B3PW91 predicts that zinc-blende CdSe [F-43m, #216] has a calculated energy gap of 1.7 eV. Experiment gives it a band gap of 1.7 eV (zincblende, 300 K).

PBE predicts that ZrTiO4 [P-4m2] (at 5 GPa) (remark: doubtful) has a hole effective mass (harmonic mean over directions) of 1.154 m_e.

GFN1-xTB (tight binding) predicts that omega-phase Nb has a volume of 20 Å3/atom. In experiments on Nb (Im-3m), the volume is 17.98 Å³/atom (diffraction).

PBE gives WMoO6 [Amm2] (-1% biaxial strain in the (001) plane) a calculated lowest direct band-gap energy E_dir of 1.700 eV.